Calculated properties

Calculations on ordered ZnAl0.5Ga1.5Se2S2 (P222) with MS1 yield an average volume per atom of 23 A^3/atom.

Calculations on ordered Tl2Cd0.5Hg0.5SiTe4 (P-42m) with DFT-HSE06 yield an average volume per atom of 33 A^3/atom.

With DFT-r2SCAN, we obtain for Y4SnSbS2 (P2/m) an average volume per atom of 26 A^3/atom.

Calculations on orthorhombic ruthenium diboride with vdW-DF3-opt1 yield an average volume per atom of 9 A^3/atom. Measurements on RuB2 (Pmmn) find a volume of 8.97 Å³/atom (diffraction).

With DFT-PBEsol, we obtain for La3ScLu4S12 (Pm) an average volume per atom of 23 A^3/atom.

With DFT-r2SCAN, we obtain for Sr2In3Bi2 (C2/m) an average volume per atom of 32 A^3/atom.

Calculations on ReO3-type calcium hexafluorozirconate with PET-OMAD-S+D3(BJ) (machine-learned potential) yield an average volume per atom of 19 A^3/atom.

With SevenNet-l3i5 (machine-learned potential), we obtain for TiSe (titanium monoselenide) (P-6m2) an average volume per atom of 18 A^3/atom. Experiment gives TiSe (P63/mmc) a volume of 17.06 Å³/atom (diffraction).

Calculations on ordered ZrTe0.25Se0.75 (Pmm2) with SevenNet-0 (machine-learned potential) yield an average volume per atom of 21 A^3/atom.

With DFT-r2SCAN, we obtain for KTl2F7 (Cmmm) an average volume per atom of 17 A^3/atom.

Calculations on Cu2CdGeSe2Te2 (P1) with DFT-HSE06 yield an average volume per atom of 26 A^3/atom.

With PET-OMat-S+D3(BJ) (machine-learned potential), we obtain for Mg3WN4 (C2/m) an average volume per atom of 12 A^3/atom.